Formula & Space group & System & Functional & Average volume per atom [Å³/atom] & measured \\
\hline
HfZrMo2C4 & C2/m & -1.6% biaxial strain in the (001) plane & PBEsol & 10.9 & - \\
zinc-blende BeO & - & (111) in-plane biaxial strain of -0.8% & WC & 6.8 & unstrained BeO (P63mc): volume = 6.90 Å³/atom (diffraction) \\
monoclinic Sn$_2$HfSiO$_8$ & #3 & - & r2SCAN+rVV10 & 10.8 & - \\
Sr2HfPbO6 & Fm-3m & at 5 GPa & LDA & 13.8 & - \\
cubic CaMgAgN & #216 & - & PBEsol & 16.8 & - \\
orthorhombic Mo$_2$Se$_3$Te & #44 & (010) in-plane biaxial strain of -1.5% & r2SCAN+D3(BJ) & 21.2 & - \\
trigonal ScCuTe$_2$ & #156 & +2% strain applied along the [11$\bar{2}$0] axis & PET-OMat-S+D3(BJ) (machine-learned potential) & 25.2 & - \\
tetragonal MnFe$_2$CoNi$_8$ & #99 & - & PBE & 11.2 & - \\
tetragonal KLaTi$_2$O$_6$ & #123 & - & r2SCAN & 11.9 & - \\
hexagonal Zr$_5$Sn$_3$ & #193 & - & BLYP & 24.0 & - \\
NiFe & R-3m & +1% biaxial strain in the (0001) plane & EAM (force field) & 11.4 & unstrained NiFe (P4/mmm): volume = 11.49 Å³/atom (diffraction) \\
cuprite (Cu$_2$O) & - & -1.5% strain applied along the [111] axis & PBE+D3 & 13.2 & unstrained Cu2O (Pn-3m): volume = 12.97 Å³/atom (diffraction) \\
CuPt-ordered In2AsSb & R3m & - & PBE & 33.4 & - \\
monoclinic Sn$_3$SeTe$_2$ & #12 & -1.6% strain applied along the [010] axis & PBEsol & 29.3 & - \\
15R-SiC & R3m & +1.5% biaxial strain in the (0001) plane & PET-OMat-S (machine-learned potential) & 10.8 & unstrained SiC (P3m1): volume = 10.33 Å³/atom (diffraction) \\
trigonal Ga$_5$Sc$_3$N$_8$ & #156 & - & r2SCAN & 12.5 & - \\